First-principles data

With hybrid DFT (HSE06), we obtain for orthorhombic Pt₃Cs₂Se₄ (#69) a volume of 30.6 Å³ per atom.
With DFT (r2SCAN), we obtain for rhombohedral Mg₂SeS (#160) a volume of 24.4 Å³ per atom.
With DFT (r2SCAN), we obtain for Sc6AsS5 (C2/m) a volume of 18.1 Å³ per atom.
In experiments on CaCTeO5 (Pbca), the volume is 12.92 Å³/atom (diffraction). With DFT (r2SCAN), we obtain for orthorhombic CaCTeO₅ (#61) a volume of 12.8 Å³ per atom.
Experiment gives GaAgO2 (Pna21) a volume of 13.59 Å³/atom (293 K, diffraction). With r2SCAN+rVV10, we obtain for alpha-GaAgO₂ (#166) a volume of 11.8 Å³ per atom.
With DFT (r2SCAN), we obtain for orthorhombic RuSc₃Si₃ (#62) a volume of 17.1 Å³ per atom.
Experimentally, SrSi2 (P4332) has a volume of 23.26 Å³/atom (diffraction). With DFT (r2SCAN), we obtain for alpha-SrSi₂ a volume of 23.4 Å³ per atom.
In the lab, TbPO4 (I41/amd) shows a volume of 12.18 Å³/atom (diffraction). With DFT (r2SCAN), we obtain for monoclinic TbPO₄ (#14) a volume of 11.4 Å³ per atom.